According to PBE+D3(BJ), triclinic magnesium zinc chloride (MgZnCl$_{4}$) (space group P-1, triclinic) has a volume of 21.6 Å³/atom.
According to PBEsol, the (100) facet of tetragonal Ga$_{3}$AsSb$_{2}$ (space group I-4m2, tetragonal) (4.2 Å film) has a mean distance to the nearest neighbour of 2.514 Å, a distance between the film's outermost nuclei of 3.148 Å and a shortest distance between two atoms of 2.392 Å.
At the PBEsol level, the point defect v$_{\mathrm{N}}$[0] in trigonal hafnium niobium nitride (HfNbN$_{2}$) (space group P3m1, trigonal) (36-atom cell) shows a mean outward shift of the defect site's first shell of neighbours of 0.004 Å and a largest shift of a host atom of 0.069 Å.
According to PBE, the point defect Cu$_{\mathrm{i}}$[0] in orthorhombic barium scandium tantalum oxide (Ba$_{2}$ScTaO$_{6}$) (space group Amm2, orthorhombic) (30-atom cell, from the pure elements) has a formation energy of 4.66 eV.
According to r2SCAN, MoO5P (space group P4/n, No. 85) has a volume of 11.6 Å³/atom. In experiments on MoO5P (Cc), the volume is 12.23 Å³/atom (300 K, diffraction).
According to PET-OMAD-S (machine-learned potential), monoclinic In$_{2}$GaAl$_{2}$P$_{2}$As$_{3}$ (space group Pm, monoclinic) has a formation energy of -0.32 eV/atom.
At the SevenNet-l3i5 (machine-learned potential) level, HfTiRuCu (space group P4mm) shows a volume of 16.0 Å³/atom.
According to LDA, the (11-20) facet of rhombohedral indium gallium arsenide (InGa$_{4}$As$_{5}$) (space group R3m, rhombohedral) (4.1 Å film) has an ionization potential of 5.27 eV.
According to PBE, the (10-10) facet of trigonal potassium hexafluorotitanate(IV) (K$_{2}$TiF$_{6}$) (space group P-3m1, trigonal) (20.2 Å film) has a mean distance to the nearest neighbour of 2.103 Å, a distance between the film's outermost nuclei of 18.41 Å and a shortest distance between two atoms of 1.871 Å.
According to PBE, the (110) facet of magnesium monoxide (MgO) (12.0 Å film) has a computed smallest direct gap of 2.091 eV. In the lab, bulk MgO (magnesia, Fm-3m) shows a band gap of 7.8 eV.
According to r2SCAN, rhombohedral InGaC$_{3}$N$_{6}$ (space group R3c, rhombohedral) has a mean electronic relative permittivity of 4.020, a long-wavelength refractive index (mean over directions) of 2.005 and a birefringence (extraordinary less ordinary index) of 0.625.
According to LDA, the (001) facet of monoclinic CoNiGeSi (space group P2$_{1}$, monoclinic) (4.6 Å film) has a work function of 4.69 eV.
According to PBEsol, Li substituting for Ge (3-fold site) in a sheet of Ge2PBr (12.5% Li) (remark: doubtful) has a net spin moment of the cell of 0.250 μB and a largest spin moment on one atom of 0.035 μB.
At the rSCAN level, triclinic SnSi$_{2}$S$_{3}$O$_{3}$ (space group P1, triclinic) (remark: doubtful: it includes the strain energy of another functional's geometry) shows a formation energy of -1.47 eV/atom.
At the PET-OMat-S (machine-learned potential) level, tetragonal sodium lithium chloride (NaLiCl$_{2}$) (space group P4/mmm, tetragonal) shows a shear modulus (Hill average) of 16.76 GPa, a Young's modulus (Hill average) of 41.76 GPa, an energy of mixing from LiCl and NaCl in the Fm-3m structure of 37.56 meV/atom, a Poisson's ratio (Hill average) of 0.245, a longitudinal speed of sound in a polycrystal of 4.921 km/s and a transverse speed of sound in a polycrystal of 2.858 km/s.
At the PBE+D3(BJ) level, an isolated sheet of rhombohedral lead titanium bromide (PbTiBr$_{6}$) (space group R3, rhombohedral) (2 layers) shows a computed smallest direct gap of 1.441 eV.